Simulation summary

Q: What does rVV10 give for C24H16 (space group P21) (at 2 GPa)?
A: The volume is 8 Å³ per atom.
When C24H16 (P21) at ambient pressure is measured, the volume is 9.31 Å³/atom (293 K, diffraction).

Task: estimate the SevenNet-0 (machine-learned potential) result for InAl2NAsP (space group #6).
Answer: volume 20 Å³ per atom

Task: estimate the SevenNet-0 (machine-learned potential) result for SrAl2ZrO6 (space group #123).
Answer: volume 10 Å³ per atom

Task: estimate the AM05 result for CdSe (space group Fm-3m) (+1.5% uniaxial strain along [001]).
Answer: volume 23 Å³ per atom
In the lab, unstrained CdSe (P63mc) shows a volume of 28.05 Å³/atom (diffraction).

Q: What does r2SCAN give for LTO La2CuO4?
A: The volume is 14 Å³ per atom.
Experiment gives it a volume of 13.63 Å³/atom (diffraction).

Task: estimate the BEEF-vdW result for Ta4NbSe10 (space group Cm).
Answer: volume 24 Å³ per atom

Task: estimate the r2SCAN result for rhombohedral perovskite BiAlO3 ((10-10) in-plane biaxial strain of +1%).
Answer: volume 11 Å³ per atom

Task: estimate the PET-OMat-S (machine-learned potential) result for HfMnRhFe (space group P-42m).
Answer: volume 15 Å³ per atom

Q: What does rVV10 give for C10H4N2S2 (space group #14)?
A: The volume is 12 Å³ per atom.
Experiment gives it a volume of 12.86 Å³/atom (293 K, diffraction).

Q: What does PET-OMat-S (machine-learned potential) give for Ti2Ag3 (space group #139)?
A: The volume is 17 Å³ per atom.

Task: estimate the HSE06 result for Ba2OSe (space group #129).
Answer: volume 29 Å³ per atom

Q: What does PBEsol give for SrPdSe (space group #109)?
A: The volume is 23 Å³ per atom.

Task: estimate the r2SCAN+rVV10 result for In2B2N3P (space group R3m).
Answer: volume 12 Å³ per atom

Task: estimate the MACE-MPA-0 (machine-learned potential) result for LuIn2 (space group P6/mmm).
Answer: volume 25 Å³ per atom

Q: What does PET-OMat-S (machine-learned potential) give for Mo2Co3Ni3 (space group #187)?
A: The volume is 12 Å³ per atom.

Task: estimate the r2SCAN result for TaMnPd6 (space group #123).
Answer: volume 15 Å³ per atom

Task: estimate the rVV10 result for C10H4P2S2 (space group #14).
Answer: volume 15 Å³ per atom

Q: What does r2SCAN give for Sr2PbS3 (space group #71)?
A: The volume is 27 Å³ per atom.

Q: What does r2SCAN give for MnCo7 (space group P-6m2) (remark: doubtful)?
A: The volume is 11 Å³ per atom.

Task: estimate the r2SCAN result for Mn2B (space group #140).
Answer: volume 9 Å³ per atom
As measured, Mn2B (I4/mcm) has a volume of 9.29 Å³/atom (diffraction).

Q: What does HSE06 give for K2BaSnI6 (space group #146) (at 2 GPa)?
A: The volume is 44 Å³ per atom.

Task: estimate the PET-MAD-S 1.6 (machine-learned potential) result for In7AlAs2Sb6 (space group #6).
Answer: volume 32 Å³ per atom

Q: What does rev-vdW-DF2 give for 3R-GaSe?
A: The volume is 25 Å³ per atom.
In the lab, GaSe (P63/mmc) shows a volume of 24.13 Å³/atom (diffraction).

Task: estimate the SevenNet-l3i5 (machine-learned potential) result for B1 YC.
Answer: volume 17 Å³ per atom

Q: What does r2SCAN give for SrIr2In9 (space group #191) ((11-20) in-plane biaxial strain of -2.4%)?
A: The volume is 24 Å³ per atom.

Task: estimate the SevenNet-0 (machine-learned potential) result for Mg2ScTiIr2Zn2 (space group #115).
Answer: volume 16 Å³ per atom

Task: estimate the HSE06 result for TaNbNi2Si2 (space group #31).
Answer: volume 13 Å³ per atom

Q: What does r2SCAN give for Hf4MnRh3 (space group #123) (uniaxial [110] strain of +0.8%)?
A: The volume is 17 Å³ per atom.

Task: estimate the LDA result for SiC (space group #115) ((001) in-plane biaxial strain of +0.5%).
Answer: volume 10 Å³ per atom
As measured, unstrained SiC (R3m) has a volume of 10.33 Å³/atom (diffraction).

Q: What does r2SCAN give for Cs2FeSe2 (space group #72)?
A: The volume is 36 Å³ per atom.

Q: What does LDA give for Hg3S2Se (space group #186) ((0001) in-plane biaxial strain of +1%)?
A: The volume is 26 Å³ per atom.

Task: estimate the HSE06+D3 result for OCl2 (space group I41/amd).
Answer: volume 25 Å³ per atom